DFT-PBE run on β-Ga2O3 (space group C2/m), (100) surface, 6.0 Å film finished: electron affinity = 4.78 eV; vs measured: electron affinity 4 eV (single crystal, (100) face, photoemission spectroscopy)
SevenNet-l3i5 (machine-learned potential) run on MnCoPdNi (space group Pmmm, #47) finished: bulk modulus = 139 GPa
PW91 run on Hf5CN4 (space group Immm, #71) (remark: doubtful: it includes the strain energy of another functional's geometry) finished: formation energy = -1.80 eV per atom
DFT (LDA) run on ordered Sc0.5Al0.5N (space group P-6m2, #187), neutral missing nitrogen atom (VN) (next to 2 Al and 3 Sc), supercell of 48 atoms finished: mean outward shift of the defect site's first shell of neighbours = -0.021 Å, largest shift of a host atom = 0.167 Å
DFT-PBEsol run on CdHgZnSe3 (11-20) (space group P3m1, #156), 6.4 Å thick layer (remark: doubtful: it includes the strain energy of another functional's geometry) finished: surface energy = 0.36 J/m²
MS2 run on Ca6SiCO2 (space group Fm-3m, #225) (remark: doubtful: it includes the strain energy of another functional's geometry) finished: formation energy = -1.04 eV per atom
DFT-PBE run on ordered Ta0.5Nb0.5P (space group Imm2, #44), substitutional arsenic impurity at the phosphorus site (AsP), 12.5% As doping finished: density of states within about 0.4 eV of the Fermi level = 0.244 states/eV per atom
DFT-PBEsol run on CoCuAl (space group F-43m), (110) surface, 3.9 Å film finished: mean distance to the nearest neighbour = 2.366 Å, distance between the film's outermost nuclei = 2.636 Å, shortest distance between two atoms = 2.357 Å
rev-vdW-DF2 run on PdAl2, (111) film, about 14 Å thick, with Ge for the outermost Al finished: work function = 4.84 eV
DFT-PBE run on TiPtSi2 (space group Pmn21), (100) surface, 5.4 Å film finished: surface energy = 1.69 J/m²
r²SCAN+D3(BJ) run on BiCl (space group C2/m), neutral Bi vacancy (3-fold site), 24-atom cell, Cl-rich finished: formation energy = -0.05 eV
DFT (LDA) run on trigonal tellurium, at a (0001) biaxial strain of +1.6% finished: calculated gap between filled and empty levels = 0.130 eV
EAM (force field) run on FeCo2Pt3 (110) (space group P4/mmm, #123), 7.5 Å thick layer finished: surface energy = 2.60 J/m²
PBE+D3(BJ) run on NbSSe (space group R3m, #160), nanosheet, 2 layers thick finished: mean distance to the nearest neighbour = 2.509 Å, height between the outermost atoms = 9.318 Å, mean spacing of the layers = 6.071 Å
DFT-r2SCAN run on PtPdGeSi (space group Pm, #6), substitutional gallium impurity at the germanium site (GaGe) (site 2 of 2), 12.5% Ga doping finished: density of states within about 0.4 eV of the Fermi level = 0.256 states/eV per atom
vdW-DF-C09 run on Ga2AlAs2Sb (100) (space group Pmn2_1, #31), 6.2 Å thick layer finished: electron affinity = 4.80 eV
DFT-PBEsol run on ordered SrTe0.25S0.75 (space group Pm-3m, #221) finished: static dielectric constant = 14.3
DFT-PBE run on CaSc2ZrO6 (space group P21/c), (010) surface, 10.3 Å film (remark: doubtful: it includes the strain energy of another functional's geometry) finished: surface energy = 0.42 J/m²
HSE06@PBE run on Ga3Te2Se (space group Cm), sheet, 1 layer finished: calculated smallest direct gap = 2.075 eV; vs measured: Ga3Te2Se (alloy, C2/m): band gap 1.78 eV (nanostructure, room-temperature photoluminescence)
DFT-PBE run on In2Ga5As7 (space group P1, #1), neutral arsenic-on-gallium antisite defect (AsGa) (site 3 of 5), supercell of 28 atoms (remark: doubtful) finished: net spin moment of the cell = 0.082 μB
PBE+D3(BJ) run on SiV2MoO10 (space group P-4, #81) finished: lowest optical phonon at the zone centre (negative if imaginary) = 117.2 cm⁻¹, mean electronic relative permittivity = 4.964
DFT-PBEsol run on B1 aluminum nitride (110), 8.6 Å thick layer finished: mean distance to the nearest neighbour = 1.944 Å, distance between the film's outermost nuclei = 7.078 Å, shortest distance between two atoms = 1.923 Å
PBE0@PBE run on Ga3PAs2 (space group P3m1), (11-20) surface, 5.9 Å film finished: ionization energy = 5.87 eV
DFT (LDA) run on CoNiSi4 (space group P4/mmm), neutral Co vacancy, 24-atom cell, from the pure elements (remark: doubtful: it includes the strain energy of another functional's geometry) finished: formation energy = 3.20 eV